{"formula": "Tb2HgTl3", "sg": "Cmmm", "xc": "PBEsol, Reuss's bound at 300 K", "Reuss lower bound on the bulk modulus at T = 300 K from GGA-PBEsol [GPa]": 56.1}
{"formula": "Zr₂Co", "sg": "I4/mcm", "xc": "PBEsol, Reuss's bound at 300 K", "Reuss lower bound on the bulk modulus at T = 300 K from GGA-PBEsol [GPa]": 119.7, "experimental value": "bulk modulus 100 GPa (tetragonal CuAl2-type, 303 K, high-pressure synchrotron XRD)"}
{"formula": "Zr₃Ta₂Ir₃N", "sg": "P6₃/mcm", "xc": "PBEsol, Reuss's bound at 300 K", "Reuss lower bound on the bulk modulus at T = 300 K from GGA-PBEsol [GPa]": 230.7}
{"formula": "AgZn₅", "sg": "Cmmm", "xc": "PBEsol, Reuss's bound at 300 K", "Reuss lower bound on the bulk modulus at T = 300 K from GGA-PBEsol [GPa]": 84}
{"formula": "Th₂Pd₃Ge₄", "sg": "Amm2", "xc": "PBEsol, Reuss's bound at 300 K", "Reuss lower bound on the bulk modulus at T = 300 K from GGA-PBEsol [GPa]": 128.5}
{"formula": "ScNb₄GaSi₃", "sg": "P2₁", "xc": "PBEsol, Reuss's bound at 300 K", "Reuss lower bound on the bulk modulus at T = 300 K from GGA-PBEsol [GPa]": 165.4}
{"formula": "Mg5TlGa2", "sg": "I4/mcm", "xc": "PBEsol, Reuss's bound at 300 K", "Reuss lower bound on the bulk modulus at T = 300 K from GGA-PBEsol [GPa]": 39.6}
{"formula": "Zr5Sn4", "sg": "P63/mcm", "xc": "PBEsol, Reuss's bound at 300 K", "Reuss lower bound on the bulk modulus at T = 300 K from GGA-PBEsol [GPa]": 110.6}